We ran HSE06 on Sc6SbAs2Se3 [C2/m] and found that its lowest zone-center optical phonon frequency (negative if imaginary) is 76.27 1/cm.
When Zr2Ti2GeSi [P4mm] is calculated with PBEsol, the orientationally averaged unscreened plasma frequency is 3.543 eV, the in-plane Drude plasma frequency is 3.624 eV, the Drude plasma energy ħω_p along the c axis is 3.374 eV, the ρ_0λ averaged over transport directions is 15.71 10⁻¹⁶ Ω m², the basal-plane resistivity scaling figure of merit (ρ_0λ) is 15.48 10⁻¹⁶ Ω m² and the ρ_0λ along c is 16.19 10⁻¹⁶ Ω m².
We ran r²SCAN+rVV10 on Ge3S3Se2Te [P3m1] and found that its volume per atom is 22.0 Å^3/atom.
When Al5As2Sb3 [I-4m2] is calculated with HISS+SOC, the calculated bandgap energy is 1.70 eV.
We ran r2SCAN on ZrHfLu4N6 [C2/m] and found that its average distance from Hf to its 6 nearest neighbors is 2.274 Å and its average distance from Zr to its 6 nearest neighbors is 2.301 Å.
When Bi2IrLiO6 [R3] (-1.2% isotropic strain within the (11-20) plane) is calculated with r2SCAN, the calculated bandgap energy is 0.00 eV.
When ScGd3O [Pm-3m] ((001) plane strained biaxially by +2.4%, remaining dimensions unchanged) is calculated with HISS (remark: not the ground state), the calculated bandgap energy is 0.00 eV.
We ran PBEsol on Cu2LuLaO2Te2 [P4mm] and found that its formation energy from the elements is -1.85 eV/atom.
When quaternary Heusler SnNiCoMn (+1% isotropic strain within the (001) plane) is calculated with HISS, the volume per atom is 14.3 Å^3/atom.
When Rh2MgSrN2 [P4/mmm] is calculated with HSE12s, the volume per atom is 16.2 Å^3/atom.
Experiment gives Rb2ZrCl6 (Fm-3m) a volume of 29.29 Å³/atom (diffraction). We ran HSE06 on vacancy-ordered double perovskite Rb2ZrCl6 [Fm-3m] and found that its volume per atom is 31.0 Å^3/atom.
We ran r²SCAN+D3(BJ)-ATM on ZnHg3SeSTe2 [Amm2] and found that its volume per atom is 29.3 Å^3/atom.
We ran mBEEF on TaNi [P4/nmm] (+1.5% biaxial strain in the (001) plane) and found that its density of electronic states g(E) within roughly 0.2 eV on either side of the Fermi level is 0.537 states/eV per atom, its average electron speed at the Fermi level is 4.516 10⁵ m/s, its E(ε) − E(0) is 4.682 meV/atom and its mean in-plane normal stress in the tension-positive convention is 3.673 GPa.
When Ga0.8In0.2As (alloy, F-43m) is measured, the band gap is 1.13 eV (film, 300 K, direct, epitaxial single crystal on (100) GaAs, n = 1e17 to 1e18 cm-3, electroreflectance). We ran HISS+SOC on Ga4InAs5 [Imm2] and found that its calculated bandgap energy is 1.25 eV.
When Sc4Ni3PtSb4 [P-43m] is calculated with PET-OMAD-S (machine-learned potential), the bulk modulus is 108 GPa.
We ran GAM on TiRh2Ni [P4/mmm] and found that its density of electronic states g(E) within roughly 0.2 eV on either side of the Fermi level is 1.147 states/eV per atom and its average electron speed at the Fermi level is 2.772 10⁵ m/s.
When Sc3Ti2GaCo6 [Immm] is calculated with PET-OMat-S (machine-learned potential), the volume per atom is 13.9 Å^3/atom.
When MgCu2SiSe4 [Pmn21] is calculated with PBEsol (remark: doubtful), the ⟨ε_∞⟩ is 8.399 and the isotropically averaged refractive index n(λ → ∞) is 2.898.
We ran r2SCAN on AlGaAsSb [R3m] (-2% isotropic strain within the (0001) plane) and found that its lattice strain perpendicular to the (0001) planes is 0.973 %.
We ran r2SCAN on SrV2O6 (strontium metavanadate) [C2/m] and found that its formation energy from the elements is -2.79 eV/atom.
When Ru3Sb2 [P-3m1] is calculated with MS0, the volume per atom is 17.5 Å^3/atom.
We ran r2SCAN on PbCaSr2Te4 [P2/m] ([001] axis strained uniaxially by +0.5%) and found that its calculated bandgap energy is 2.47 eV.
When ScPdAg [Cmcm] (on the lattice of ScPdZn) is calculated with SCAN, the density of electronic states g(E) within roughly 0.2 eV on either side of the Fermi level is 0.517 states/eV per atom.
When Zn4MgO5 [I4/mmm] is calculated with OFR2 (remark: doubtful: it includes the strain energy of another functional's geometry), the formation energy from the elements is -1.67 eV/atom.